Formula; Symmetry; System; Theory; Remark; Result; measured
Nb4TaC2N3; Pm, #6; -; PBE; -; heat of formation -0.8 eV per atom; -
cesium hexafluorosilicate(1 1 0); Fm-3m, #225; 6.3 Å thick film; HSE06@PBE; -; E_vac − E_CBM 1.2 eV; -
θ-Al2Cu; I4/mcm; (101) surface, 9.5 Å film; PBE+D4; doubtful: it includes the strain energy of another functional's geometry; surface formation energy 1.6 J/m^2; -
In4AlP5; R3m, #160; -; PBE; -; "theoretical largest E_g near the Fermi energy 0.777 eV; theoretical energy of the lowest unoccupied state relative to the highest occupied state 0.777 eV"; Al0.2In0.8P (P63mc): band gap 1.8 eV (nanostructure, 300 K, broad cathodoluminescence peak assigned to the shell)
K4Br3Cl; Pm-3m, #221; -; PBEsol; -; "density 2.630 g/cm3; mean NN distance 3.242 angstrom; a-axis length 6.483 angstrom; Cl–neighbour distance averaged over the 6 closest atoms 3.242 angstrom; Br–neighbour distance averaged over the 6 closest atoms 3.242 angstrom"; -
TiPtSi; Pnma, #62; -; PBEsol; -; volume 15 Å3/atom; -
strontium nitride iodide(11-20); R-3m, #166; 5.9 Å thick film; PBEsol+D3(BJ); -; E_vac − E_CBM 1.8 eV; -
Cu2PdSn(0 1 0); P2_1/m, #11; 8.8 Å thick film; MACE-MPA-0 (machine-learned potential); -; surface formation energy 0.8 J/m^2; -
Co3Pd4(1 0 0); C2/m, #12; 15.7 Å thick film; LDA; -; net magnetic moment μ 1.0 μB per atom; -
GaAl2N3; P3m1, #156; B at the Ga position (site 2 of 2), 1 of 8 replaced; PET-OMAD-S+D3(BJ) (machine-learned potential); -; substitution energy 0.2 eV; -
barium aluminum niobate; P4/mmm, #123; neutral O vacancy (next to 2 Nb), periodic cell with 30 atoms; AM05; doubtful: the moment doesn't fit the electron count, so bands are partly filled on this k-mesh; "theoretical largest E_g near the Fermi energy 0.686 eV; theoretical energy of the lowest unoccupied state relative to the highest occupied state 0.000 eV"; -
SbVTe4; Pmn2_1, #31; -; PET-OMAD-S (machine-learned potential); -; volume 27 Å3/atom; -
MoVS2Se2; P-6m2; neutral S-on-Mo antisite, 24-atom cell; r2SCAN; -; "density of states within about 0.4 eV of the Fermi energy 0.231 states/eV per atom; DOS spin polarization near E_F -6.22 %; total magnetic moment per cell 3.986 μ_B; largest single-site spin moment (m_max) 1.083 μ_B"; -
Ga3AlAs4; Cm; (010) surface, 4.1 Å film; PBE+D3(BJ); -; E_vac − E_CBM 3.4 eV; -
MgAg2(0 0 1); Immm, #71; 8.8 Å thick film; LDA; -; theoretical band-gap energy 0.0 eV; -
RbNaTiO3; C2/c, #15; -; PBEsol; -; "average ε_∞ 3.422; polarization-averaged long-wavelength refractive index 1.850"; -
RuCo6; C2/m, #12; -; PBEsol; -; "density of states within about 0.4 eV of the Fermi energy 1.474 states/eV per atom; DOS spin polarization near E_F -20.74 %; largest single-site spin moment (m_max) 1.557 μ_B"; -
Ba2CuO3(0 1 0); Immm, #71; 6.2 Å thick film; PBEsol; -; theoretical band-gap energy 0.0 eV; -
manganese phosphorus trisulfide; C2/m, #12; 2D sheet, 1-layer; PBE; not the ground state; net magnetic moment μ 1.0 μB per atom; -
CeCu2Ge2(1 0 0); I4/mmm, #139; 6.2 Å thick film; PBEsol; -; surface formation energy 1.6 J/m^2; -
Ta2VS6; -; 2D sheet; PBEsol; -; theoretical band-gap energy 0.0 eV; -
1T-niobium diselenide; -; 2D sheet, layer count 4; PBE; -; work function φ 5.0 eV; NbSe2 (P63/mmc): work function 5.9 eV
ScInN2; C2/m, #12; -; PET-OMat-S (machine-learned potential); -; volume 12 Å3/atom; -
Si4Ge3C; P-43m, #215; -; PBE; -; "density of states within about 0.4 eV of the Fermi energy 0.100 states/eV per atom; Voigt–Reuss–Hill shear modulus 63.51 GPa; modulus of elasticity (Hill average) 154.9 GPa; energy relative to the composition-weighted average of SiGe and SiC in their F-43m forms 268.6 meV/atom; ν_H 0.220; theoretical Vickers hardness (H_v, empirical model) 9.590 GPa"; -